Computed values

1. BaInBO$_{3}$F$_{2}$ in P6$_{3}$/m: r2SCAN meta-GGA theoretical smallest direct gap 4.875 eV
2. HfPtO4 in I41md, on the lattice of GePtO4: HSE06 hybrid DFT theoretical smallest direct gap 3.437 eV
3. InAlO3 in R3m, +1% uniaxial strain along [11-20]: DD-PBE0 theoretical smallest direct gap 4.809 eV
4. indium tungsten oxide (In$_{6}$WO$_{12}$) in R$\bar{3}$, -3.6% strain applied along the [0001] axis: DFT-LDA theoretical smallest direct gap 2.218 eV
5. RbBC in P63/mmc: HSEsol theoretical smallest direct gap 1.043 eV
6. CsRb2TaSe4 in I-42m, on the lattice of CsRb2TaPo4: DFT (PBEsol) theoretical smallest direct gap 2.112 eV
7. hexagonal Al$_{4}$SiC$_{4}$, +1.5% strain applied along the [11$\bar{2}$0] axis: HSE06 hybrid DFT theoretical smallest direct gap 2.678 eV [lab value: unstrained Al4SiC4 (hexagonal wurtzite-type Al4SiC4, P63mc): smallest direct gap = 3.2 eV (phase modulated spectroscopic ellipsometry)]
8. ScAsSSe$_{3}$ in P1: GW (G0W0 from r2SCAN) theoretical smallest direct gap 1.484 eV
9. indium scandium nitride (InSc$_{2}$N$_{3}$) in I$\bar{4}$m2, at the lattice parameters of InGa$_{2}$N$_{3}$: WC theoretical smallest direct gap 2.171 eV
10. BCl$_{3}$ in P6$_{3}$/m, P = 2 GPa: vdW-DF3-opt2 theoretical smallest direct gap 4.463 eV
11. lanthanum vanadium oxide (LaVO$_{4}$) in I4$_{1}$/a, P = 1.5 GPa: r2SCANh+SOC theoretical smallest direct gap 4.502 eV
12. Ca$_{3}$PBr$_{3}$ in Pm$\bar{3}$m: HSE06 hybrid DFT theoretical smallest direct gap 2.575 eV
13. MgSeO$_{4}$ in Pmn2$_{1}$: HSE06 hybrid DFT theoretical smallest direct gap 5.559 eV, hole effective mass (harmonic mean over directions) 2.272 m_e
14. RbHS in Cmcm, +2% biaxial strain in the (001) plane: RS-DDH theoretical smallest direct gap 5.704 eV
15. RbTlPdF$_{3}$Br in Pm, (001) in-plane biaxial strain of -2%: vdW-DF theoretical smallest direct gap 0.984 eV
16. ZnGeO$_{3}$ ilmenite, (0001) in-plane biaxial strain of -2.4%: DSH theoretical smallest direct gap 6.289 eV
17. lithium tantalum niobium oxide (Li$_{2}$TaNbO$_{6}$) in Amm2, (001) in-plane biaxial strain of -0.5%: r2SCAN meta-GGA theoretical smallest direct gap 3.957 eV
18. Sr$_{3}$ZnN$_{2}$O in P4/mmm, at the lattice parameters of Ba$_{3}$ZnN$_{2}$O: r2SCANh theoretical smallest direct gap 1.512 eV
19. iridium tin selenide (IrSnSe) in P2$_{1}$/c: DFT (PBEsol) theoretical smallest direct gap 0.864 eV
20. LiNbO3-type ZnTiO3 in R3c, +3% biaxial strain in the (0001) plane: WC theoretical smallest direct gap 3.005 eV [lab value: unstrained ZnTiO3 (R-3): band gap = 3.06 eV]
21. CsF3Li2 in Immm, #71, at the lattice parameters of RbLi2F3: mBEEF theoretical smallest direct gap 8.741 eV
22. gold gallium selenide (AuGaSe$_{2}$) in P4$_{2}$/m: DFT (PBEsol) theoretical smallest direct gap 2.539 eV
23. magnesium mercury zinc selenide (MgHg$_{2}$ZnSe$_{4}$) in R3m, under uniaxial strain of +2.4% in the [0001] direction, other dimensions fixed: r2SCAN meta-GGA theoretical smallest direct gap 0.365 eV
24. strontium oxide (SrO$_{2}$) in Cmcm, (001) in-plane biaxial strain of +1%: AM05 theoretical smallest direct gap 2.911 eV